{"formula": "BaPbHfZrO6", "sg": "Pmmm", "case": "-1% uniaxial strain along [010]", "xc": "MACE-MPA-0+D3(BJ) (machine-learned potential)", "V/N [Å^3/atom]": 14.6}
{"formula": "ZrNb5CN5", "sg": "P3m1", "xc": "PET-MAD-S 1.6 (machine-learned potential)", "V/N [Å^3/atom]": 11.0}
{"formula": "cubic CdCsCl₃", "xc": "PET-OMAD-S (machine-learned potential)", "V/N [Å^3/atom]": 28.2, "observed": "volume = 28.12 Å³/atom (diffraction)"}
{"formula": "SrVSb2", "sg": "I4/mmm", "case": "+1% biaxial strain in the (110) plane", "xc": "DFT-PBEsol", "V/N [Å^3/atom]": 26.3}
{"formula": "hexagonal Y₂O₃", "sg": "P-3m1", "xc": "DFT (LDA)", "V/N [Å^3/atom]": 12.8, "observed": "Y2O3 (Ia-3): volume = 14.89 Å³/atom (diffraction)"}
{"formula": "rhombohedral SrCa₂P₂O₈", "sg": "R-3m", "case": "+1.2% [0001] uniaxial strain", "xc": "PBEsol+D3(BJ)", "V/N [Å^3/atom]": 11.4}
{"formula": "tetragonal NbKO₂S", "sg": "P4mm", "case": "biaxially strained by +3% in the (001) plane", "xc": "MACE-MPA-0 (machine-learned potential)", "V/N [Å^3/atom]": 20.2}
{"formula": "trigonal Se", "sg": "P3₂21", "xc": "PBE+D3(BJ)", "V/N [Å^3/atom]": 24.4, "observed": "volume = 26.10 Å³/atom (diffraction)"}